FeCaSi$_{2}$O$_{6}$ (space group C2/c), after r2SCAN+U structural relaxation / HSE (remark: on the structure from r²SCAN+U, of the electrons alone, at long wavelengths) / refraction index: 1.73 / optical birefringence: 0.0289; vs experiment: refractive index 1.71 (hedenbergite, at 589 nm, anisotropic crystal), size of the birefringence 0.025 (hedenbergite, single crystal, at 589 nm, natural mineral, gamma minus alpha)
Sn$_{2}$Rh (space group I4/mcm) / SCAN / formation energy per atom: -0.36 eV atom⁻¹
CsCl-type cesium bromide / PBE+D3 (remark: of the electrons alone, at long wavelengths) / refraction index: 1.75 / optical birefringence: 0.000; vs experiment: refractive index 1.6984
monteponite (cadmium oxide) / AM05 (remark: the same as without the splitting, since it is a metal in AM05) / maximum phonon frequency at Γ with the non-analytical term correction: 246 cm⁻¹; vs experiment: zone-centre LO phonon 527 cm⁻¹ (cubic)
Nb3Br8 (space group R-3m) / r²SCAN+rVV10 (remark: the highest of several in any direction; with HSE06's ε∞) / wavenumber of the LO mode at the zone centre: 302 cm⁻¹
praseodymium hexaboride (PrB$_{6}$) (space group Pm-3m) / r²SCAN0 (remark: 4f levels left out) / computed electronic band gap: 0.00 eV
zinc-blende gallium phosphide, geometry optimized with r2SCAN / evGW0 / computed minimum direct band gap: 2.99 eV; vs experiment: smallest direct gap 2.9 eV (extrapolated to 0 K, photoconductivity)
Pd$_{2}$EuSi$_{2}$ (space group I4/mmm) / LDA / spin contribution to the Eu magnetic moment: 6.58 μB
lead germanate (Pb$_{5}$Ge$_{3}$O$_{11}$) (space group P3) / PBE+D3 / V/N: 17.5 Å3/atom; vs experiment: volume 16.76 Å³/atom (diffraction)
tungsten oxytetrachloride (WOCl$_{4}$) (space group I4) / RPBE (remark: it relaxed far from the starting structure) / formation energy per atom: -1.22 eV atom⁻¹; vs experiment: formation enthalpy -671.1 kJ/mol (tetragonal, 298 K)
pyrochlore Os$_{2}$KO$_{6}$ / r²SCAN0 / formation energy per atom: -1.18 eV atom⁻¹
A15 trimolybdenum silicide (space group Pm-3n) / PBE+D3 / isotropic modulus of rigidity: 142 GPa / isotropic Young's modulus: 362 GPa / orientation-averaged Poisson's ratio: 0.275 / C11: 509 GPa / C12: 147 GPa / C13: 147 GPa; vs experiment: Young's modulus 294.2 GPa (293 K), C11 505 GPa (single crystal, nanoindentation)